trigonal Hg3Zn3S5Se in P3m1 by DFT (PBEsol) -> elastic constant C33 119.0 GPa, elastic constant C44 19.54 GPa, Poisson's ratio (Hill average) 0.349, longitudinal speed of sound in a polycrystal 3.858 km/s, transverse speed of sound in a polycrystal 1.858 km/s, elastic Debye temperature 219.7 K
rhombohedral AlSiP in R3m by DFT (PBEsol) -> elastic constant C33 183.2 GPa, elastic constant C44 39.73 GPa, Poisson's ratio (Hill average) 0.264, Vickers hardness (empirical estimate) 7.399 GPa, longitudinal speed of sound in a polycrystal 8.090 km/s, transverse speed of sound in a polycrystal 4.584 km/s
trigonal LaScCu2O4 in P-3m1 by DFT (PBEsol) -> elastic constant C33 273.1 GPa, elastic constant C44 11.91 GPa, Poisson's ratio (Hill average) 0.398, longitudinal speed of sound in a polycrystal 5.506 km/s, transverse speed of sound in a polycrystal 2.267 km/s, elastic Debye temperature 308.1 K
Ta3VMo2 in P4/mmm by DFT (PBEsol) -> elastic constant C33 344.9 GPa, elastic constant C44 53.48 GPa, Drude plasma energy (mean over directions) 7.028 eV, Drude plasma energy (in the basal plane) 7.435 eV, Drude plasma energy (along c) 6.133 eV, resistivity times mean free path, ρλ (mean over directions) 5.933 10⁻¹⁶ Ω m²
Zr4In3 in P6/mmm by hybrid DFT (HSE06) -> elastic constant C33 200.6 GPa, elastic constant C44 74.40 GPa, Poisson's ratio (Hill average) 0.202, longitudinal speed of sound in a polycrystal 5.231 km/s, transverse speed of sound in a polycrystal 3.195 km/s, elastic Debye temperature 374.6 K
hexagonal B2Cl3I3 in P-6 by rVV10 -> elastic constant C33 11.12 GPa, elastic constant C44 2.10 GPa, Poisson's ratio (Hill average) 0.308
tetragonal Mg2Sc2Ni in I4/mmm by DFT (PBEsol) -> elastic constant C33 68.42 GPa, elastic constant C44 48.79 GPa, Poisson's ratio (Hill average) 0.259, longitudinal speed of sound in a polycrystal 5.657 km/s, transverse speed of sound in a polycrystal 3.226 km/s, elastic Debye temperature 395.4 K
trigonal La3Mg2Ga in P-3m1 by DFT (PBEsol) -> elastic constant C33 95.36 GPa, elastic constant C44 20.56 GPa, Poisson's ratio (Hill average) 0.259, longitudinal speed of sound in a polycrystal 3.761 km/s, transverse speed of sound in a polycrystal 2.144 km/s, elastic Debye temperature 233.6 K
rhombohedral Mg2Cd3S3Te2 in R3m by DFT (PBEsol) -> elastic constant C33 80.86 GPa, elastic constant C44 12.29 GPa, Poisson's ratio (Hill average) 0.358, longitudinal speed of sound in a polycrystal 3.953 km/s, transverse speed of sound in a polycrystal 1.857 km/s, elastic Debye temperature 205.8 K
tetragonal Sr2IrGaN in P4/mmm by DFT (PBEsol) -> elastic constant C33 353.8 GPa, elastic constant C44 34.41 GPa, Drude plasma energy (mean over directions) 5.217 eV, Drude plasma energy (in the basal plane) 4.812 eV, Drude plasma energy (along c) 5.945 eV, resistivity times mean free path, ρλ (mean over directions) 11.68 10⁻¹⁶ Ω m²
trigonal InSi2HS in P3m1 by rev-vdW-DF2 -> elastic constant C33 23.41 GPa, elastic constant C44 13.75 GPa, Poisson's ratio (Hill average) 0.208
rhombohedral NaScIn2Cl6 in R3 by hybrid DFT (HSE06) -> elastic constant C33 16.69 GPa, elastic constant C44 7.76 GPa, Poisson's ratio (Hill average) 0.335, longitudinal speed of sound in a polycrystal 2.819 km/s, transverse speed of sound in a polycrystal 1.406 km/s, elastic Debye temperature 154.1 K
rhombohedral W2Co3Cu in R-3m by DFT (r2SCAN) (remark: doubtful: the cells may be in different spin or electronic states, so their differences needn't come from the stated change) -> elastic constant C33 392.6 GPa, elastic constant C44 82.39 GPa
tetragonal CsCdSb in P4/nmm by DFT (PBEsol) -> elastic constant C33 25.40 GPa, elastic constant C44 6.46 GPa, Poisson's ratio (Hill average) 0.267, longitudinal speed of sound in a polycrystal 2.385 km/s, transverse speed of sound in a polycrystal 1.345 km/s, elastic Debye temperature 135.8 K
trigonal Ru2CuAl9 in P-3m1 by DFT (PBEsol) -> elastic constant C33 212.5 GPa, elastic constant C44 58.02 GPa, Poisson's ratio (Hill average) 0.299, longitudinal speed of sound in a polycrystal 6.716 km/s, transverse speed of sound in a polycrystal 3.599 km/s, elastic Debye temperature 493.7 K
hexagonal Cr2ZnB in P6_3/mmc by hybrid DFT (HSE06) -> elastic constant C33 250.2 GPa, elastic constant C44 125.5 GPa, Poisson's ratio (Hill average) 0.243, longitudinal speed of sound in a polycrystal 6.907 km/s, transverse speed of sound in a polycrystal 4.025 km/s, elastic Debye temperature 594.4 K
hexagonal Be5Ti in P6/mmm by hybrid DFT (HSE06) -> elastic constant C33 309.4 GPa, elastic constant C44 178.8 GPa, Poisson's ratio (Hill average) 0.113, longitudinal speed of sound in a polycrystal 10.73 km/s, transverse speed of sound in a polycrystal 7.087 km/s, elastic Debye temperature 1099 K
LuHfN in P-6m2 by DFT (PBEsol) -> elastic constant C33 240.1 GPa, elastic constant C44 56.79 GPa, Poisson's ratio (Hill average) 0.236, longitudinal speed of sound in a polycrystal 4.394 km/s, transverse speed of sound in a polycrystal 2.583 km/s, elastic Debye temperature 336.8 K
trigonal CsGeO6I in P312 by PBE0+SOC -> elastic constant C33 63.23 GPa, elastic constant C44 12.05 GPa, Poisson's ratio (Hill average) 0.298, longitudinal speed of sound in a polycrystal 4.556 km/s, transverse speed of sound in a polycrystal 2.445 km/s, elastic Debye temperature 317.2 K
tetragonal B7N4P3 in I-4m2 by DFT (PBEsol) -> elastic constant C33 513.9 GPa, elastic constant C44 255.0 GPa, Poisson's ratio (Hill average) 0.155, Vickers hardness (empirical estimate) 34.52 GPa, longitudinal speed of sound in a polycrystal 13.03 km/s, transverse speed of sound in a polycrystal 8.327 km/s
rhombohedral La3N2 in R-3m by rVV10 -> elastic constant C33 93.67 GPa, elastic constant C44 0.98 GPa, Poisson's ratio (Hill average) 0.399
rhombohedral CsN3 in R-3m by DFT (PBEsol) -> elastic constant C33 28.67 GPa, elastic constant C44 1.91 GPa, Poisson's ratio (Hill average) 0.403, longitudinal speed of sound in a polycrystal 2.541 km/s, transverse speed of sound in a polycrystal 1.025 km/s, elastic Debye temperature 115.4 K
Ru by DFT (r2SCAN) -> elastic constant C33 675.9 GPa, elastic constant C44 195.8 GPa, Poisson's ratio (Hill average) 0.249, longitudinal speed of sound in a polycrystal 7.041 km/s, transverse speed of sound in a polycrystal 4.070 km/s, elastic Debye temperature 564.3 K; vs lab value: C33 633.7 GPa (hcp, single crystal, 173 K), C44 181 GPa, Poisson's ratio 0.25 (hcp, 298 K, annealed), longitudinal speed of sound 6.78 km/s (single crystal, 295 K), transverse speed of sound 3740 m/s (hcp), Debye temperature 555 K (compiled low-temperature limit)
K2CdCl2Br2 in I4/mmm by PBE0 -> elastic constant C33 33.19 GPa, elastic constant C44 5.76 GPa, Poisson's ratio (Hill average) 0.315, longitudinal speed of sound in a polycrystal 3.143 km/s, transverse speed of sound in a polycrystal 1.633 km/s, elastic Debye temperature 170.8 K